Simulation summary

YMnSi (P4/nmm)
functional: r²SCAN
net magnetic moment μ: 0.7 μB per atom

Tl2MnGeTe4 (I-42m, tetragonal), biaxially strained by -1.2% in the (001) plane
functional: RPBE
net magnetic moment μ: 0.0 μB per atom

CoCuAl2 (Fm-3m), on the lattice of RhCuAl2
functional: PBEsol
net magnetic moment μ: 0.0 μB per atom

Co2NiCu (Imm2, orthorhombic)
functional: PBEsol
net magnetic moment μ: 1.0 μB per atom

C15b ZrNi5, biaxially strained by -1.2% in the (111) plane
functional: LDA
remark: doubtful
net magnetic moment μ: 0.1 μB per atom

CuZnO2 (P3m1, trigonal)
functional: LDA
net magnetic moment μ: 0.0 μB per atom

PdNi (R-3m), +2% biaxial strain in the (0001) plane, other dimensions held
functional: WC
net magnetic moment μ: 0.5 μB per atom

PdFe2 (Fmmm, orthorhombic)
functional: AM05
net magnetic moment μ: 1.9 μB per atom

Fe2Co5 (I4/mmm, tetragonal), biaxially strained by -1% in the (001) plane
functional: LDA
remark: doubtful
net magnetic moment μ: 0.3 μB per atom

nickel (Ni), +0.75% shear deformation between [110] and [001]
functional: PBE
net magnetic moment μ: 0.6 μB per atom
measured: unstrained Ni (fcc, Fm-3m): saturation moment per atom 0.616 μB (ground state, T = 0)

NiFe (Pm-3m, cubic)
functional: r²SCAN
net magnetic moment μ: 1.9 μB per atom
measured: Fe0.5Ni0.5 (alloy, Fm-3m): saturation moment per atom 1.65 μB (magnetisation)

CuCdSn2O4 (Amm2, orthorhombic)
functional: PBE
remark: doubtful
net magnetic moment μ: 0.1 μB per atom

MnCu3 (P4/mmm, tetragonal)
functional: r²SCAN
remark: not the ground state
net magnetic moment μ: 1.0 μB per atom

Os2FeSn (Fm-3m)
functional: LDA
net magnetic moment μ: 0.9 μB per atom

LaCeBr6 (P-6, hexagonal), +1% [11-20] uniaxial strain
functional: PBE+D3(BJ)+U
net magnetic moment μ: 0.1 μB per atom

Li3Fe3PdO8 (R-3m, rhombohedral), +1.6% equibiaxial strain in (0001), other strain components zero
functional: revTPSS
net magnetic moment μ: 1.0 μB per atom

Sr2TiRuO6 (I4/m)
functional: PBEsol
net magnetic moment μ: 0.2 μB per atom

IrCo (R-3m, rhombohedral)
functional: r2SCAN+rVV10
remark: not the ground state
net magnetic moment μ: 1.3 μB per atom

MnNiCl2Br2 (C2/m, monoclinic)
functional: rVV10
net magnetic moment μ: 1.2 μB per atom

Ba3Ru2FeO9 (P63/mmc, hexagonal)
functional: r²SCAN
net magnetic moment μ: 0.7 μB per atom

L21 Co2MnSb
functional: PBE
net magnetic moment μ: 1.5 μB per atom

CsVBr3 (P63/mmc, hexagonal), biaxially strained by -1.5% in the (0001) plane
functional: PBEsol
net magnetic moment μ: 0.6 μB per atom

MnCoNi2 (F-43m, cubic)
functional: optB88-vdW
net magnetic moment μ: 1.5 μB per atom

CeLaCo2Si2 (P4mm, tetragonal), biaxially strained by +1% in the (001) plane
functional: LDA
net magnetic moment μ: 0.0 μB per atom

Co5Pd3Ga2Ge2 (Pmm2, orthorhombic), under 4.5 GPa
functional: PBE
net magnetic moment μ: 0.3 μB per atom

CsCrP2Se7 (C2, monoclinic), +0.5% [100] uniaxial strain
functional: PBE0
net magnetic moment μ: 0.3 μB per atom

Cs2LiFeF6 (P-3m1, trigonal), at the lattice parameters of Rb2LiFeF6
functional: r²SCAN
net magnetic moment μ: 0.5 μB per atom

Na2MnCoAs2 (P-4m2), +1.6% biaxial strain in the (110) plane
functional: r²SCAN
net magnetic moment μ: 0.8 μB per atom

Mn3Si (Pm-3m), on the lattice of Ni3Si
functional: PBEsol
net magnetic moment μ: 1.1 μB per atom

LuMn3Fe4O12 (Immm, orthorhombic)
functional: PBE+U
net magnetic moment μ: 0.2 μB per atom

NiO, sheet
functional: RPBE
net magnetic moment μ: 0.6 μB per atom

FePtNi6 (Cmcm, orthorhombic), biaxially strained by -0.75% in the (010) plane
functional: PBEsol
net magnetic moment μ: 0.9 μB per atom